With PBEsol, we obtain for AgCu3Ti4Zr4 (Cm, No. 8) a volume per atom of 17 A^3/atom. With PBEsol, we obtain for Al3NiCo2 (P4/mmm, No. 123) a volume per atom of 11 A^3/atom. Calculations on ordered Cs0.5Rb0.5AuS2 (P4/m, No. 83) with LDA yield a volume per atom of 26 A^3/atom. With PBEsol, we obtain for Zr6Al2GaN3 (C2/m) a volume per atom of 16 A^3/atom. Calculations on Li5NaO6 (R32, No. 155) with r²SCAN50 yield a volume per atom of 9 A^3/atom. With r²SCAN+rVV10, we obtain for Sn5S6 (C2/m, No. 12) a volume per atom of 26 A^3/atom. Calculations on Cu2RhBa (R-3m, No. 166) with PBEsol yield a volume per atom of 21 A^3/atom. With HISS, we obtain for AuPdTi2Zr2 (I-4m2, No. 119) a volume per atom of 19 A^3/atom. Calculations on NbSe2Cl2 (P-1) with PET-OMat-S+D3(BJ) (machine-learned potential) yield a volume per atom of 23 A^3/atom. Experimentally, it has a volume of 23.68 Å³/atom (diffraction). With HISS, we obtain for Ni2Ta (Fmmm, No. 69) a volume per atom of 13 A^3/atom. Measurements on Ni2Ta (I4/mmm) find a volume of 13.11 Å³/atom (diffraction). Calculations on Zn2SiGeP3Sb (P1) with PET-OMat-S (machine-learned potential) yield a volume per atom of 22 A^3/atom. With PBEsol, we obtain for FeGdC2 (Amm2, No. 38) (remark: doubtful) a volume per atom of 12 A^3/atom. Calculations on Nb2O3 (R-3) with r²SCAN+D3(BJ)-ATM yield a volume per atom of 14 A^3/atom. Calculations on Pd8CuSi2 (Immm) with r2SCAN yield a volume per atom of 14 A^3/atom. Calculations on YSrO4 (C2/m, No. 12) with SevenNet-l3i5 (machine-learned potential) yield a volume per atom of 15 A^3/atom. Calculations on ZrPd7As2 (I4/mmm) with PBEsol yield a volume per atom of 16 A^3/atom.